## tetragonal FePt2Ni in P4/mmm, -2% [001] uniaxial strain
GGA-PBEsol results
N(E) within ~0.2 eV of E_F: 0.864 states/eV per atom
mean carrier speed at the Fermi energy: 3.524 10⁵ m/s
spin polarization near the Fermi level: -53.41 %
highest spin moment of any atom: 3.092 Bohr magnetons
energy difference ΔE with respect to the unstrained lattice: 3.130 meV per atom
axial stress under uniaxial loading (tensile positive): -3.653 GPa

## villiaumite (NaF), +2% (001) biaxial strain
MACE-MPA-0 (machine-learned potential) results
average volume per atom: 13.7 A^3/atom
lab value: unstrained NaF (Fm-3m): volume = 12.44 Å³/atom (303 K, diffraction)

## VW2CN2 in Cm, -3% biaxial strain in the (010) plane
GGA-PBE results
average volume per atom: 9.4 A^3/atom

## hexagonal LuGaO3 in P63/mmc
PBE0@PBE results
theoretical E_gap: 4.80 eV

## Sn2S3Se in P3m1, -0.75% biaxial strain in the (0001) plane
PET-OMAD-S+D3(BJ) (machine-learned potential) results
energy difference ΔE with respect to the unstrained lattice: 1.190 meV per atom
mean in-plane normal stress in the tension-positive convention: -1.167 GPa

## tetragonal CsAsTe2 in P4/mbm
GGA-PBEsol results
average volume per atom: 36.7 A^3/atom

## HfReS2Se2 in P3m1
GGA-PBEsol results
theoretical E_gap: 0.00 eV

## monoclinic Ge3Hf3N8 in Pm
MACE-MPA-0 (machine-learned potential) results
K_0: 87 GPa

## lonsdaleite Ge, -0.75% [11-20] uniaxial strain
PET-OMAD-S (machine-learned potential) results
average volume per atom: 22.7 A^3/atom
lab value: unstrained Ge (Fd-3m): volume = 22.63 Å³/atom (298 K, diffraction)

## tetragonal MgZnO2 in P4mm, +0.75% [001] uniaxial strain
PET-OMAD-S (machine-learned potential) results
average volume per atom: 9.6 A^3/atom

## pyrochlore La2Ti2O7
r²SCAN results
theoretical smallest direct gap: 3.272 eV
lab value: La2Ti2O7 (P21): optical gap = 4.0 eV

## AuCu2Sn3 in Cm
r2SCAN+D3(BJ) results
N(E) within ~0.4 eV of E_F: 0.336 states/eV per atom

## rhombohedral Ta3WC4 in R-3m
r²SCAN results
N(E) within ~0.2 eV of E_F: 0.322 states/eV per atom

## orthorhombic Nb3MoS8 in Pmm2, -1% [001] uniaxial strain
rev-vdW-DF2 results
a: 3.299 Å
b-axis lattice constant: 12.17 Å
lattice constant c: 5.646 Å
density: 4.624 g cm⁻³
average nearest-neighbor distance: 2.447 Å
shortest center-to-vertex distance in the Nb coordination polyhedron: 2.459 Å

## rhombohedral Al2AsSb in R3m, -1% [11-20] uniaxial strain
PET-MAD-S 1.6 (machine-learned potential) results
average volume per atom: 26.0 A^3/atom

## monoclinic Li2Mn2Nb2O9 in C2/c
PBE+U results
average volume per atom: 11.1 A^3/atom